First-principles data

Compound	Symmetry	Case	Theory	Average volume per atom [Å³ per atom]	expt.
ZrAg2In4	#123	-	HISS	22.0	-
AgCuIn2Te4	#82	at p = 4 GPa	PET-OMat-S+D3(BJ) (machine-learned potential)	29.4	-
MoPt2Co	#123	-	DFT-r2SCAN	14.3	-
MgIn4GaO8	#160	-	DFT-r2SCAN	12.9	-
AgIn	#129	-	LAK	23.4	-
half-Heusler TiIrAs	#216	at p = 8 GPa	DFT (LDA)	15.9	-
antiperovskite Cr3GaN	-	-	DFT-r2SCAN	11.0	-
iridium dioxide	#136	-1% axial strain in the [100] direction	DFT-HSE06	10.4	unstrained IrO2 (P42/mnm): volume = 10.68 Å³/atom (diffraction)
RhCu2In	#123	+2.4% axial strain in the [001] direction	r2SCAN+D3(BJ)-ATM+SOC	14.2	-
CaAu2Si2	#139	-	DFT-HSE06	18.9	volume = 18.70 Å³/atom (diffraction)
GaB2AlN3As	#6	-	DFT-r2SCAN	10.3	-
Si5C4Ge	#119	-	AM05	12.1	-
Zr3AgAu5Al3	#44	-	optB88-vdW	18.4	-
Mn3ZnC	Pm-3m	-	DFT-HSE06	13.5	-
SrLaAgSe3	#63	-	SevenNet-0 (machine-learned potential)	28.1	-
TaVPt2Al2	#115	-	DFT-PBEsol	17.3	-
Ir2GaAl	#123	-	PET-OMAD-S (machine-learned potential)	13.5	-
Zn5Pb	R32	-	DFT-HSE06	19.2	-
Cd9InSb2	P-3m1	-	DFT-r2SCAN	24.1	-
TaIrSi	F-43m	-	DFT-r2SCAN	17.3	TaIrSi (Pnma): volume = 14.64 Å³/atom (diffraction)
CS2	R-3c	at 8 GPa	HSE06+D3(BJ)	17.5	-
Ba2NbS2Se2	#139	-	DFT (LDA)	25.8	-
Mg3Ru2Ag	#123	-	r2SCAN+rVV10	16.1	-
Ti2GeO6	#162	-	MACE-MPA-0 (machine-learned potential)	10.1	-